Simulation summary

1. tetragonal CuGa2AsS2 (space group I-4m2): N12 lowest optical phonon at the zone centre (negative if imaginary) 75.03 cm⁻¹
2. InGa2N2As (space group Cm): PET-OMat-S (machine-learned potential) highest zone-centre vibration of the computed cell 560.1 cm⁻¹, energy of mixing from In3N2As and Ga3N2As in the Imm2 structure 1.886 meV/atom
3. Zr2PdAu3Al2 (space group P3m1): MACE-MPA-0 (machine-learned potential) volume 18 Å³/atom
4. trigonal W2CrSe4Te2 (space group P3m1), ε_[0001] = -2.4%, uniaxial: HSEsol (remark: not the ground state; doubtful) calculated smallest direct gap 1.176 eV
5. monoclinic BaInGe (space group C2/m): r²SCAN energy of formation -0.6 eV/atom
6. TiIn3 (space group I4/mmm): GGA-PBEsol (remark: without LO-TO splitting) top optical phonon 196 cm-1
7. rhombohedral KNbS3 (space group R-3): HSE calculated band gap 2.1 eV
8. RuNi2Ga3 (space group P4/mmm): HSE density of states within about 0.2 eV of the Fermi level 0.257 states/eV per atom
9. hexagonal TiC (space group P-6m2): DFT-LDA (remark: without LO-TO splitting) top optical phonon 433 cm-1
10. monoclinic ordered Ga0.25Al0.75As0.5Sb0.5 (space group Cm): vdW-DF2 energy of formation -0.4 eV/atom
11. hexagonal ordered RbCd0.5Zn0.5Sb (space group P-6m2): PET-MAD-S 1.6+D3(BJ) (machine-learned potential) shear modulus (Hill average) 18.92 GPa, Young's modulus (Hill average) 46.04 GPa, elastic constant C11 75.98 GPa, elastic constant C12 23.83 GPa, elastic constant C13 10.70 GPa, elastic constant C33 30.42 GPa
12. trigonal Mg3Hg3Se4Te2 (space group P3m1): PET-OMat-S (machine-learned potential) shear modulus (Hill average) 13.87 GPa, Young's modulus (Hill average) 37.20 GPa, elastic constant C11 63.34 GPa, elastic constant C12 29.86 GPa, elastic constant C13 25.47 GPa, elastic constant C33 62.53 GPa
13. rock-salt InN (space group Fm-3m): HISS calculated band gap 2.0 eV; vs observed: InN (P63mc): band gap 0.67 eV
14. monoclinic Hf3N4 (space group C2/m): r²SCAN volume 13 Å³/atom; vs observed: Hf3N4 (I-43d): volume 10.75 Å³/atom (diffraction)
15. orthorhombic Ir6Zn3ZrAl2 (space group Immm): BLYP density of states within about 0.4 eV of the Fermi level 0.240 states/eV per atom
16. hexagonal Ti2VAlC2 (space group P6_3mc): GGA-PBEsol volume 12 Å³/atom
17. La2Sc3In2N7 (space group R3m): r²SCAN (remark: without LO-TO splitting) top optical phonon 584 cm-1
18. ZnHfN2 (space group P3m1): r²SCAN lattice constant a 3.239 Å, lattice constant c 5.280 Å, density 9.411 g/cm³, mean distance to the nearest neighbour 2.029 Å, shortest distance from Zn to another atom 1.934 Å
19. orthorhombic ordered BaHf0.5Ti0.5RhSb2 (space group C222): DFT-LDA volume 25 Å³/atom
20. monoclinic SnPtS2Se2 (space group C2/m), ε_[001] = -0.8%, uniaxial: rVV10 lowest optical phonon at the zone centre (negative if imaginary) 78.28 cm⁻¹
21. YCoAl2 (space group Cmcm): HSE (remark: without LO-TO splitting) top optical phonon 344 cm-1
22. HfZrPtSe6 (space group P3m1), +0.5% biaxial strain in the (0001) plane: rev-vdW-DF2 energy relative to the unstrained cell 0.554 meV/atom, mean in-plane stress, positive in tension 0.724 GPa
23. tetragonal W5Nb3 (space group P-4m2): mBEEF energy of formation 0.2 eV/atom
24. tetragonal Ba2CrNbSO5 (space group I4mm): OFR2 (remark: not the ground state) net moment 0.3 μB/atom